First-principles data

Within OFR2, rhombohedral Al4MnRh2 (R-3m) is found to have a magnetization M of 0.44 μ_B/atom.
tetragonal Co4PtTi5 (P4/mmm) was studied in DFT (r2SCAN) (remark: doubtful), where its magnetization M equals 0.36 μ_B/atom.
Within hybrid DFT (HSE06), tetragonal Ni2Si2V (I4/mmm) is found to have a magnetization M of 0.23 μ_B/atom.
MoNi9As2 (P4/mmm) (on the lattice of MoNi9Sb2) was studied in DFT (r2SCAN), where its magnetization M equals 0.26 μ_B/atom.
Y2FeO4 (I4/mmm) (at 6 GPa) was studied in BEEF-vdW, where its magnetization M equals 0.36 μ_B/atom.
CaCoPd2Ga4 (R-3m) was studied in DFT (r2SCAN), where its magnetization M equals 0.14 μ_B/atom.
tetragonal CoNi5Pt4 (P4/mmm) was studied in DFT (r2SCAN), where its magnetization M equals 0.75 μ_B/atom.
Within DFT-PBEsol, MnAu3Cu (C2/c) is found to have a magnetization M of 0.81 μ_B/atom.
C15 Ni2Pu (Fd-3m) was studied in DFT-PBEsol, where its magnetization M equals 1.68 μ_B/atom.
tetragonal BaFe2LaO5 (P4/mmm) was studied in HLE17, where its magnetization M equals 0.98 μ_B/atom.
Within MS-PBEl, cubic MnS2 (Fd-3m) is found to have a magnetization M of 1.00 μ_B/atom.
tetragonal CaFeGe2Ir (I-4m2) (under biaxial strain of +1.5% in the (100) plane, other dimensions fixed) was studied in DFT-PBEsol, where its magnetization M equals 0.17 μ_B/atom.
orthorhombic Au2Ce2O2STe (Imma) was studied in DFT (r2SCAN), where its magnetization M equals 0.12 μ_B/atom.
Within hybrid DFT (HSE06), AgNi2VS4 (P-42m) (+2% biaxial strain in the (001) plane) is found to have a magnetization M of 0.25 μ_B/atom.
cubic FeGaMn6O2 (Fm-3m) (in the unit cell of Mn6FeGaN2) was studied in vdW-DF-cx, where its magnetization M equals 0.00 μ_B/atom.
Within DFT (r2SCAN), cubic Mn6PdRu (Pm-3) (remark: not the ground state; doubtful) is found to have a magnetization M of 2.79 μ_B/atom.
Within hybrid DFT (HSE06), cubic CrFeGeRh (F-43m) (remark: doubtful: the run may have ended in a false, metastable or unconverged electronic or spin state) is found to have a magnetization M of 1.31 μ_B/atom. In experiments on CrFeGeRh (alloy, Fm-3m), the saturation moment per atom is 0.725 μB (3 K, saturation magnetisation from M-H curve).
MnPtO4 (C2/m) was studied in PBE0, where its magnetization M equals 0.50 μ_B/atom.
tetragonal O (P4_2/mnm) was studied in LDA+SOC, where its magnetization M equals 1.00 μ_B/atom.
monoclinic Au3InMn (P2_1/m) was studied in HISS, where its magnetization M equals 0.91 μ_B/atom.
Within hybrid DFT (HSE06), tetragonal MnPt5 (P4/mmm) (remark: not the ground state) is found to have a magnetization M of 0.53 μ_B/atom.
Within DFT-PBEsol, Fe5Co2Pt2Ni (P4mm) (+1.2% biaxial strain in the (100) plane) is found to have a magnetization M of 1.85 μ_B/atom.
rhombohedral Br6CrCu2 (R3) (in the unit cell of Cu2CrCl6) was studied in rev-vdW-DF2, where its magnetization M equals 0.23 μ_B/atom.
Within GAM, tetragonal Cu4Sc3 (I4/mmm) (under biaxial strain of +1.6% in the (001) plane) is found to have a magnetization M of 0.08 μ_B/atom.
Within DFT-PBEsol, Mn2PtPdNi2 (P4/mmm) (at 6 GPa) is found to have a magnetization M of 1.47 μ_B/atom.
monoclinic Co3CuPt2 (C2/m) (under biaxial strain of -2.25% in the (001) plane) was studied in optPBE-vdW, where its magnetization M equals 0.94 μ_B/atom.
Within rev-vdW-DF2, rhombohedral O8SbV3Zn2 (R-3m) (remark: not the ground state) is found to have a magnetization M of 0.42 μ_B/atom.
tetragonal FeIrPd6 (P4/mmm) was studied in OFR2, where its magnetization M equals 0.43 μ_B/atom.
Within DFT (r2SCAN), tetragonal GdNiSb2 (P4/nmm) is found to have a magnetization M of 1.78 μ_B/atom.
Within DFT-PBEsol, MnN (I4/mmm) (+2% biaxial strain in the (100) plane) is found to have a magnetization M of 0.00 μ_B/atom.
tetragonal Fe5Pb (P4/mmm) (collinear AFM, moments changing sign from one (110) plane to the next) was studied in hybrid DFT (HSE06), where its magnetization M equals 0.00 μ_B/atom.
H4MnO2F2 (C2/m) (on the lattice of H4CuO2F2) was studied in MS-PBEl, where its magnetization M equals 0.56 μ_B/atom.